First-principles data

| crystal | symmetry | system | method | remark | result | expt. |
|---|---|---|---|---|---|---|
| Al₂Cs₅F₁₁ | P4/mmm | - | r²SCAN | - | mass per unit volume 4.71 g cm⁻³; formation energy with respect to competing phases 98 meV/atom; crystal binding energy relative to isolated atoms 4.48 eV atom⁻¹ | - |
| ULi₄K₂O₆ | P3̄m1 | - | r²SCAN | - | net spin moment 0.00 μB per atom | - |
| Bi₃RbO₄Br₂ | Amm2 | - | r²SCANh | - | calculated Eg 3.37 eV | - |
| ScCuTe₂ | P3m1 | - | r²SCAN+rVV10 | - | enthalpy of formation -0.89 eV atom⁻¹ | - |
| Ba4Fe3ZrO12 | Im-3 | - | GGA-PBE | - | mass per unit volume 6.21 g cm⁻³; formation energy with respect to competing phases 79 meV/atom; crystal binding energy relative to isolated atoms 5.56 eV atom⁻¹ | - |
| Mg₃PrTe₄ | P3m1 | - | r²SCAN | 4f levels left out | calculated Eg 0.00 eV | - |
| Zn₂MgSm | Fm3̄m | - | r²SCAN | 4f moments left out | net spin moment 0.00 μB per atom | - |
| SCl4 | P-1 | - | r²SCAN+D4 | - | calculated minimum direct band gap 2.50 eV | - |
| WNiB2 | Pnma | temperature: 1600 | PET-MAD | - | mean CLTE, 300 K to 1600 K (MD, universal potential) 10.5 ppm/°C; difference between the highest and lowest axial thermal expansion coefficients over 300–1600 K from molecular dynamics with a universal machine-learning potential 3.5 ppm/°C | - |
| Mg3CuB4 | P-6m2 | - | r²SCAN | - | average volume per atom 11.3 Å3/atom | - |
| ReWTa₄Te₂ | P4mm | - | r²SCAN+rVV10 | - | enthalpy of formation -0.21 eV atom⁻¹ | - |
| corundum-type cobaltic oxide | - | - | r²SCAN+U | - | net spin moment 0.00 μB per atom | - |
| InCa₂RbBr₆ | Amm2 | - | HSE | - | calculated minimum direct band gap 4.45 eV | - |
| Ba2HfSnO6 | P-3m1 | - | HSE | - | enthalpy of formation -2.82 eV atom⁻¹ | - |
| ScFeO₃ | P6₃cm | - | r²SCAN+U, by a search for non-collinear orders | - | net moment μ_net with unconstrained spin directions 0.00 μB per formula unit | - |
| M'-lutetium tantalate | P2/c | - | r²SCANh | - | net spin moment 0.00 μB per atom | - |
| Pd₃Tl₂Se₄ | Fmmm | - | r²SCAN | - | mass per unit volume 7.80 g cm⁻³; formation energy with respect to competing phases 6 meV/atom; crystal binding energy relative to isolated atoms 3.39 eV atom⁻¹ | - |
| TlAsO₂ | C2/c | - | HSE06+D3 | - | calculated minimum direct band gap 2.88 eV; mass per unit volume 7.00 g cm⁻³; formation energy with respect to competing phases 69 meV/atom | - |
| RbCl (rubidium chloride) | Pm3̄m | - | DD-r²SCANH with spin-orbit coupling | - | calculated Eg 8.63 eV | RbCl (Fm-3m): band gap = 8.3 eV |
| Hg2As3Br | C2/c | start: r²SCAN | G0W0 from r²SCAN | - | smallest direct quasiparticle gap from G0W0 on top of r2SCAN 1.88 eV; direct QP gap minus fundamental QP gap (G_0W_0 from r2SCAN) 0.31 eV | - |
| Co₂KGe₂ | I4/mmm | - | r²SCAN | - | enthalpy of formation 0.01 eV atom⁻¹ | - |
| OsCs₂O₄Cl₂ | P4̄ | - | r²SCAN+rVV10 | - | enthalpy of formation -1.54 eV atom⁻¹ | - |
| 1T-vanadium diiodide | - | - | r²SCAN | - | mass per unit volume 4.94 g cm⁻³; formation energy with respect to competing phases -169 meV/atom; crystal binding energy relative to isolated atoms 3.26 eV atom⁻¹ | density = 5.25 g/cm³ (X-ray density), cohesive energy = 3.4 eV per atom (heats of formation) |
| baddeleyite titanium dioxide | - | - | r²SCAN+rVV10 | - | average volume per atom 9.6 Å3/atom | volume = 8.68 Å³/atom (diffraction) |
| FeKSi₂O₆ | Fdd2 | - | GGA-PBE | - | largest local moment 3.58 μB; saturation magnetisation μ_0M_s 0.00 T; energy advantage of parallel spin alignment over the best alternative arrangement -19 meV per magnetic atom | - |
| CsAgBr2 | I-4m2 | - | HSE | - | calculated Eg 3.71 eV | - |
| Al₇Cu₂Ce | Cmmm | - | GGA-PBE | - | largest local moment 0.35 μB; saturation magnetisation μ_0M_s 0.00 T; magnitude of the spin polarisation of the Fermi-level density of states 0.0 %; energy advantage of parallel spin alignment over the best alternative arrangement -1 meV per magnetic atom | - |
| Fe₂O₄B warwickite | P2₁/c | - | r²SCAN+U | - | average volume per atom 10.0 Å3/atom | volume = 9.83 Å³/atom (diffraction) |
| Cl₂·H₂O | P2₁ | - | r²SCAN+D4 | - | average volume per atom 17.1 Å3/atom | - |
| Zn₂Na₂O₃ | P2₁/c | - | GGA-PBE | - | net spin moment 0.00 μB per atom | - |
| Mn₃O₄ (trimanganese tetraoxide) | R3̄m | double counting: following, kelvin: 600 | PBEsol+DMFT at 600 K | - | relative spectral weight of the magnetic ions at the poorer edge of that gap 50 % | - |
| stannite copper cadmium germanium selenide | - | - | r²SCAN+rVV10 | - | average volume per atom 22.8 Å3/atom | - |